Simulation summary

crystal & symmetry & theory & remark & volume [Å³ per atom] & expt. \\
\hline
strontium pyrotantalate (Sr$_{2}$Ta$_{2}$O$_{7}$) & Cmc2$_{1}$, no. 36 & SevenNet-l3i5 (machine-learned potential) & - & 14.4 & volume = 13.84 Å³/atom (diffraction) \\
Ti$_{2}$CoAu & P4/mmm, no. 123 & MACE-MPA-0 (machine-learned potential) & doubtful: it relaxed to a cell whose proportions differ from the given one's by over 8% & 15.1 & - \\